Calculated properties

Formula & Symmetry & System & observed & Method & Remark & Result \\
\hline
C10H12N2 & Cc & at 2 GPa & - & r2SCAN0 & - & theoretical E_g 4.54 eV \\
MnNi3S4 & P-43m & - & - & DFT-PBEsol & - & V/N 16.3 Å3/atom \\
LaRu2SiP & I4mm & same cell size and shape as SrRu2SiP & - & DFT-PBEsol & - & theoretical E_g 0.00 eV \\
Pd4Cu3Ga & I4/mmm & - & - & PET-MAD-S 1.6 (machine-learned potential) & - & K_0 142 GPa \\
MnNi5Ga6 & Immm & (001) biaxial strain, ε = -2% & - & DFT-PBEsol & not the ground state & d_max from Ga to its first coordination shell 2.971 Å; relative change in the (001) interplanar spacing 1.859 % \\
ScAgZnAl & F-43m & on the lattice of ScCuZnAl & - & HSE12 & - & density of states N(E) averaged over approximately E_F ± 0.2 eV 0.221 states/eV per atom; average Fermi velocity 10.52 10⁵ m/s; G_VRH 55.76 GPa; Young's modulus E in the Hill approximation 147.9 GPa; second-order elastic constant C11 177.8 GPa; second-order elastic constant C12 124.5 GPa \\
Hf2Zn3Al3 & Pmmm & - & - & PET-MAD-S 1.6 (machine-learned potential) & - & wavenumber of the lowest-lying optical phonon at the Brillouin zone centre (negative if imaginary) 104.9 cm-1 \\
Pt5PbP & P4/mmm & (110) biaxial strain, ε = -2.4% & - & PET-OMat-S (machine-learned potential) & - & V/N 16.4 Å3/atom \\
CaIn2As2 & P63/mmc & - & - & DFT (r2SCAN) & - & second-order elastic constant C33 99.61 GPa; second-order elastic constant C44 30.74 GPa; Hill-averaged Poisson ratio 0.234; speed of sound (longitudinal, polycrystalline) 4.371 km/s; isotropic aggregate V_S 2.577 km/s; Debye temperature from elastic constants 283.7 K \\
Ag2InF5 & Cmcm & - & - & DFT (r2SCAN) & - & cell parameter a 4.232 Å; lattice parameter b 12.58 Å; c 10.38 Å; density ρ 5.113 g/cm³; average distance from each atom to its closest neighbor 2.132 Å; minimum first-shell coordination distance d_min of F 2.042 Å \\
Fr2AsOF5 & I4mm & - & - & DFT-PBEsol & doubtful: the cell isn't fully relaxed; without LO-TO splitting & highest optical phonon frequency at Γ 853 cm-1 \\
ScZnAlSn & Pmmm & - & - & DFT (LDA) & - & V/N 17.7 Å3/atom \\
Mo2Si3 & P-4c2 & - & - & DFT (r2SCAN) & - & V/N 15.4 Å3/atom \\
Ag2Zn3Ga3 & R32 & - & - & PET-OMat-S (machine-learned potential) & without LO-TO splitting & highest optical phonon frequency at Γ 226 cm-1 \\
Np3Te4 & I-43d & - & volume 29.71 Å³/atom (diffraction) & MACE-MPA-0 (machine-learned potential) & - & V/N 28.6 Å3/atom \\
PbSbSe2I & C2/m & at 6 GPa & - & PET-MAD-S 1.6+D3(BJ) (machine-learned potential) & - & V/N 28.2 Å3/atom \\
Cu2CoCl4 & I-42m & - & - & MACE-MPA-0 (machine-learned potential) & - & G_VRH 7.63 GPa; Young's modulus E in the Hill approximation 20.00 GPa; second-order elastic constant C11 22.45 GPa; second-order elastic constant C12 11.97 GPa; second-order elastic constant C13 16.53 GPa; second-order elastic constant C33 26.26 GPa \\
Y2TiLi6 & P6/mmm & - & - & MACE-MPA-0 (machine-learned potential) & - & wavenumber of the lowest-lying optical phonon at the Brillouin zone centre (negative if imaginary) 14.16 cm-1 \\
C6H6S4 & P21 & - & - & HSE06+D3 & - & V/N 13.6 Å3/atom \\
ordered In0.4Ga0.6P & Cm & -1.2% strain applied along the [010] axis & - & DFT-PBEsol & - & effective mass of electrons 0.09 m₀ \\
ordered GaTe0.625Se0.375 & Pm & Pm configuration, 47% heteroatomic pairs & - & PET-OMat-S+D3(BJ) (machine-learned potential) & - & V/N 28.0 Å3/atom \\
Co2PtAl3 & P4/mmm & - & - & DFT (r2SCAN) & - & cell parameter a 2.801 Å; c 9.406 Å; density ρ 8.862 g/cm³; average distance from each atom to its closest neighbor 2.490 Å \\
FeCo2Rh & Pmm2 & - & - & PET-OMat-S (machine-learned potential) & not the ground state & V/N 12.1 Å3/atom \\
Sb8S9 & R-3m & - & - & r2SCAN+D3(BJ) & - & formation energy per atom -0.26 eV per atom \\
MnZn2Al6 & P-62c & - & - & PBEsol+DMFT & - & largest paramagnetic-state d-shell local moment at long times 1.144 Bohr magnetons; largest instantaneous d-shell magnetic moment 2.297 Bohr magnetons; quasiparticle mass renormalization 1.613 \\
BaPdGa6 & P4/mmm & (001) biaxial strain, ε = +2% & - & DFT (r2SCAN) & - & relative change in the (001) interplanar spacing -1.426 % \\
C9H6FeO8 & P-1 & at 1.5 GPa & - & r2SCAN+D3(BJ) & doubtful & lattice parameter b 8.623 Å; relative change in volume ΔV/V_0 -9.761 % \\
Hf2TiCr3C2 & P3m1 & - & - & PET-OMat-S (machine-learned potential) & - & G_VRH 17.14 GPa; Young's modulus E in the Hill approximation 49.52 GPa; second-order elastic constant C11 205.2 GPa; second-order elastic constant C12 170.8 GPa; second-order elastic constant C13 86.34 GPa; second-order elastic constant C33 240.6 GPa \\
Pb2TiBiSe6 & R-3 & -3% biaxial strain in the (0001) plane & - & SevenNet-l3i5 (machine-learned potential) & - & strain-induced change in total energy 6.021 meV/atom; average in-plane normal stress (+ tensile, − compressive) -1.225 GPa \\
Pt3Ni3Mg2 & Pmmm & on the lattice of Pt3Ni3Zn2 & - & mBEEF & - & density of states N(E) averaged over approximately E_F ± 0.2 eV 0.538 states/eV per atom; spin polarisation of the electronic states near the Fermi level -47.18 %; largest on-site spin moment 0.800 Bohr magnetons \\
delafossite PdCoO2 & R-3m & +2% uniaxial strain along [0001] & unstrained PdCoO2 (R-3m): band gap 0 eV (a metal, no gap) & DFT (LDA) & - & theoretical E_g 0.00 eV \\
ordered Mg0.25Zn0.75S0.5Se0.5 & Pmm2 & - & - & DFT (LDA) & - & formation energy per atom -0.92 eV per atom \\